Simulation summary

At the r2SCAN+rVV10 with HSE06 band edges level, an As-on-Se substitution in Ba3P2Se8 (#14) (crystallographic site 4e, x/a = 0.12, y/b = 0.55, z/c = 0.15) shows a (2+/1+) double donor level above the valence band of 0.08 eV, a (2+/1+) double donor level below the conduction band of 1.95 eV, a (1+/0) donor level above the valence band of 0.83 eV, a (1+/0) donor level below the conduction band of 1.21 eV, a (0/1-) acceptor level above the valence band of 0.87 eV and a (0/1-) acceptor level below the conduction band of 1.16 eV.
At the r2SCAN level, Mo in dilute solid solution in H-phase AlCTi2 (remark: it replaces Ti; with a chemical potential of -0.66 eV for the replaced atom) shows a solution enthalpy referenced to the pure solute element of 0.08 eV.
According to r2SCAN, Al2NiY(001) surface (#63) (top layer Al, then YNi) has a directionally averaged tensile surface stress of 1.1 N/m.
At the r2SCAN level, AgBaSScSe2(130) surface (#63) (top layer Ag, then BaS) shows an Ag surface-atom displacement along the outward normal, referenced to the slab center of -0.17 angstrom.
According to r2SCAN with HSE06 band edges, a native O interstitial in Al3GaO6 (#2) (remark: further charges may be stable) has a (0/1-) acceptor level above the valence band of 3.05 eV, a (0/1-) acceptor level below the conduction band of 2.71 eV, a (1-/2-) double acceptor level above the valence band of 3.52 eV and a (1-/2-) double acceptor level below the conduction band of 2.25 eV.
According to HSE06, Ba5Sb4(201) surface (#64) (top layer half a layer of Ba, then Ba and 2 Sb, from the bulk band edges) has a CBM depth below vacuum of 2.45 eV.
According to r2SCAN, Ag3F24Sb4(100) surface (#220) (top layer 2 F (out of Sb2F4), then 2 F, Ag, 2 F, Sb2F2 (out of Sb2F4) and 4 F and, on the other side, top layer 2 F (out of Sb2F4), then 2 F, 2 F, Sb2F2 (out of Sb2F4) and 4 F) (remark: The work function lies outside the usual range, so it may be wrong) has a mean surface energy γ of 0.19 J/m² and a mean surface stress (fxx + fyy)/2 (tension positive) of 0.3 N/m.
According to r2SCAN, a neutral Cu vacancy defect in ilmenite-type CuO3V (#148) (at the Cu-rich extreme) has a defect formation enthalpy ΔHf of 0.41 eV.
At the HSE06 level, Eu on La's site in LaNbO4 (I41/a) shows a (0/1-) acceptor level above the valence band of 4.00 eV and a (0/1-) acceptor level below the conduction band of 1.78 eV.
According to r2SCAN with HSE06 band edges, a Ni-on-Li substitution in F6GaK2Li (#225) (at the allowed chemical potentials that minimize its formation energy) (remark: further charges may be stable) has an energy of formation for net charge +3 with the electron chemical potential at the VBM of -6.95 eV, an energy of formation for net charge +2 with the electron chemical potential at the VBM of -6.16 eV, an energy of formation for net charge +1 with the electron chemical potential at the VBM of -4.79 eV, an energy of formation for net charge 0 with the electron chemical potential at the VBM of 2.09 eV and an energy of formation for net charge -1 with the electron chemical potential at the VBM of 11.06 eV.
According to r2SCAN, BiRhS(110) surface (#198) (top layer S, then Rh) has a work function φ of 4.90 eV.
At the r2SCAN+U level, CoF4Li(11-1) surface (#14) (top layer F, then LiCoF2) shows an E − E_VBM of occupied surface states of 0.86 eV, a surface LUMO depth below the bulk conduction band minimum of 0.32 eV and a directionally averaged tensile surface stress of 0.1 N/m.
According to r2SCAN with HSE06 band edges, B vacancy in ScIn(BO3)2 (R-3) has an emission FWHM at 300 K for hole capture in charge state -3 of 0.59 eV.
According to r2SCAN+rVV10 with HSE06 band edges, a Ba-on-Au substitution in Au3NbTe4 (#215) has a (1+/0) donor level above the valence band of 0.96 eV and a (1+/0) donor level below the conduction band of 0.62 eV.
At the r2SCAN with HSE06 band edges level, a Ga-on-Sc antisite in orthorhombic GaO5ScSr2 (at the allowed chemical potentials that minimize its formation energy) shows an energy of defect formation with the Fermi level at the gap centre of 0.02 eV.
At the r2SCAN+rVV10 with HSE06 band edges level, a La-on-Bi substitution in bismuth iodide (BiI3) (#162) (remark: further charges may be stable) shows a (0/2-) transition level above the valence band of 2.77 eV and a (0/2-) transition level below the conduction band of 0.11 eV.
At the r2SCAN level, a random alloy of Y1.792In0.208O3 (Ia-3) shows a ⟨dNN(Y–O)⟩ of 2.28 angstrom and a ⟨dNN(In–O)⟩ of 2.23 angstrom.
At the r2SCAN level, stannite-type Ag2FeS4Sn shows a convex hull distance ΔE_hull of 26 meV atom⁻¹, an atomisation energy per atom of 3.57 eV atom⁻¹, a theoretical density of 4.71 g/cm^3 and an E_form (SOC) of -0.379 eV atom⁻¹. In the lab, Ag2FeS4Sn (I-42m) shows a density of 4.77 g/cm³ (hocartite, calculated for ideal formula, X-ray cell) and a formation enthalpy of -345.3 kJ/mol (powder, 298 K, solid-state EMF at 450-514 K).
At the r2SCAN level, AsMn3(001) surface (#63) (top layer AsMn3, then AsMn3) shows an As surface-atom displacement along the outward normal, referenced to the slab center of 0.11 angstrom.
At the r2SCAN with HSE06 band edges level, interstitial H in Sr2CaMoO6 (P21/c) (remark: further charges may be stable) shows an unpaired-spin count for q = +1 of 0.00 and an unpaired-spin count for q = 0 of 1.
According to r2SCAN+rVV10 with HSE06 band edges, interstitial Cu in Au2O(SeO3)2 (Pba2) (remark: further charges may be stable) has a (2+/1+) double donor level above the valence band of 0.77 eV and a (2+/1+) double donor level below the conduction band of 2.23 eV.
According to r2SCAN+rVV10, H4O6P2Sr (#2) has an E_exf of 32.3 meV/Å^2, an exfoliation energy of 49 meV atom⁻¹, a monolayer IP of 6.60 eV and a monolayer electron affinity of 0.38 eV.
According to r2SCAN+rVV10, P2S7Zr(101) surface (#70) (top layer S, then S, from the bulk band edges) has a VBM depth below vacuum of 6.43 eV.
At the r2SCAN level, a randomly substituted solid solution of Al4C2.25Si0.75 (#166) (remark: The cell didn't keep the structure that is given, since its atoms moved up to 1.3 Å from their sites, so its values are those of a distorted form) shows an enthalpy of formation of 0.03 eV atom⁻¹.